## Y3RuSn3Ge2 (space group P-62m), +0.75% uniaxial strain along [1-100]
PBEsol results
calculated electronic band gap: 0.00 eV

## WGe<sub>4</sub>C<sub>5</sub> (space group No. 160)
PET-OMAD-S (machine-learned potential) results
bulk modulus B: 189 GPa

## Ag<sub>3</sub>Pt<sub>4</sub>Cr (space group No. 139)
PBEsol results
formation energy from the elements: -0.01 eV per atom

## AlCuNiRh (space group No. 47)
PBEsol results
calculated electronic band gap: 0.00 eV

## VAl4 (space group Im-3m)
PBEsol results
volume per atom: 19.6 Å^3/atom

## CaZn2O3 (space group Immm), at 5 GPa
HSE06 results
calculated min. direct gap: 3.770 eV

## Ni<sub>3</sub>CoZr<sub>2</sub>Ge<sub>3</sub> (space group No. 38), +2% equibiaxial strain in (001), other strain components zero
r²SCAN+SOC results
electronic DOS in a window of about ±0.2 eV centered on the Fermi energy: 0.671 states/eV per atom
energy difference ΔE with respect to the unstrained lattice: 14.05 meV/atom
⟨σ<sub>∥</sub>⟩ (tension positive): 7.587 GPa

## AlRh<sub>7</sub> (space group No. 225)
PBEsol results
softest optical mode frequency at q = 0 (negative if unstable): 124.2 1/cm

## C<sub>6</sub>H<sub>6</sub>N<sub>4</sub>O<sub>2</sub> (space group No. 2)
PET-OMAD-S+D3(BJ) (machine-learned potential) results
volume per atom: 8.8 Å^3/atom
experimental value: volume 9.31 Å³/atom (153 K, diffraction)

## AgNiS2 (space group P63/mmc), +2.25% biaxial strain in the (0001) plane, other dimensions held
r2SCAN results
electronic DOS in a window of about ±0.2 eV centered on the Fermi energy: 0.710 states/eV per atom
energy difference ΔE with respect to the unstrained lattice: 8.672 meV/atom
⟨σ<sub>∥</sub>⟩ (tension positive): 3.529 GPa

## In<sub>2</sub>Ni<sub>3</sub>PtZr<sub>2</sub> (space group No. 115)
PBEsol results
electronic DOS in a window of about ±0.2 eV centered on the Fermi energy: 0.731 states/eV per atom

## CoSc<sub>2</sub>Mg<sub>2</sub> (space group No. 139)
PBEsol+SOC results
remark: doubtful: the k-mesh, or the interpolation on it, may be too coarse
largest local magnetic moment (spin contribution): 0.650 Bohr magnetons

## HfTiNb2Si4 (space group Pmmm)
optB88-vdW results
remark: doubtful: it includes the strain energy of another functional's geometry
formation energy from the elements: -0.33 eV per atom

## CoLi<sub>4</sub>N<sub>2</sub> (space group No. 71)
PBEsol results
remark: doubtful: two programs disagree under PBEsol
largest local magnetic moment (spin contribution): 1.071 Bohr magnetons

## ZnCaBaSe<sub>3</sub> (space group No. 1), P1-ordered, unlike-pair fraction 67%
PBEsol results
volume per atom: 27.6 Å^3/atom

## HgBe<sub>2</sub>CdSe<sub>4</sub> (space group No. 121)
TPSS results
remark: doubtful: it includes the strain energy of another functional's geometry
formation energy from the elements: -0.54 eV per atom

## weberite-type NbGd<sub>3</sub>O<sub>7</sub> (space group No. 20), under +3% shear between [010] and [100]
SevenNet-0+D3(BJ) (machine-learned potential) results
energy difference ΔE with respect to the unstrained lattice: 2.298 meV/atom
σ<sub>shear</sub>: 1.772 GPa

## Zr3SiP (space group Cmcm)
r2SCAN results
formation energy from the elements: -1.05 eV per atom

## Sn3HfS3Se5 (space group P3m1), -2% biaxial strain in the (0001) plane
r²SCAN+rVV10 results
unit-cell edge length a: 3.677 Å
c lattice constant: 24.85 Å
ρ<sub>calc</sub>: 5.854 g/cc
mean nearest-neighbor separation: 2.618 Å
shortest center-to-vertex distance in the S coordination polyhedron: 2.537 Å
largest S–ligand distance in the first coordination shell: 2.580 Å

## Sn<sub>4</sub>Ge<sub>7</sub>C<sub>5</sub> (space group No. 6)
PBEsol results
volume per atom: 18.0 Å^3/atom

## α-cristobalite GeO<sub>2</sub>, uniaxial [100] strain of +1%
r2SCAN results
energy difference ΔE with respect to the unstrained lattice: 0.032 meV/atom
uniaxial normal stress (compression negative): 0.420 GPa

## MgCuAgZn6 (space group Cm), +1.5% biaxial strain in the (010) plane
HSE06 results
electronic DOS in a window of about ±0.2 eV centered on the Fermi energy: 0.222 states/eV per atom

## Hg<sub>2</sub>SnSTe<sub>2</sub> (space group No. 156)
r2SCAN results
volume per atom: 32.8 Å^3/atom

## Cs3KO8 (space group C2)
r2SCAN results
volume per atom: 20.8 Å^3/atom

## Al<sub>2</sub>Mo<sub>3</sub> (space group No. 127), under an applied pressure of 10 GPa
r2SCAN results
power reflection coefficient at 589 nm: 45.07 %
refractive index at 589 nm: 3.503
refractive index at 193 nm: 1.451
extinction coefficient κ (λ = 193 nm): 1.922

## ZnSiSbAs (space group No. 24)
r²SCAN0 results
volume per atom: 24.1 Å^3/atom

## Hf2ZrSn2Se10 (space group P-3m1)
PET-MAD-S 1.6+D3(BJ) (machine-learned potential) results
bulk modulus B: 35 GPa

## Mo<sub>2</sub>WS<sub>2</sub>Se<sub>2</sub>Te<sub>2</sub> (space group No. 156), P3m1-ordered, unlike-pair fraction 4%
r²SCAN+rVV10 results
formation energy from the elements: -0.62 eV per atom

## Pd<sub>2</sub>Si<sub>5</sub>GeP<sub>4</sub> (space group No. 1), uniaxial [010] strain of -4.5%
PBEsol results
remark: doubtful: the gap is so narrow that the bands may be crossed or inverted
calculated min. direct gap: 0.877 eV

## PbCo<sub>2</sub>Ce<sub>2</sub>GeH<sub>2</sub> (space group No. 99)
AM05 results
electronic DOS in a window of about ±0.2 eV centered on the Fermi energy: 1.877 states/eV per atom
degree of spin polarisation around E<sub>F</sub>: 37.29 %
largest local magnetic moment (spin contribution): 0.356 Bohr magnetons

## MgGeO2 (space group I4mm)
r²SCAN+D3(BJ) results
volume per atom: 14.4 Å^3/atom

## Cd<sub>2</sub>BeSSe<sub>2</sub> (space group No. 8)
PET-OMat-S+D3(BJ) (machine-learned potential) results
softest optical mode frequency at q = 0 (negative if unstable): 45.46 1/cm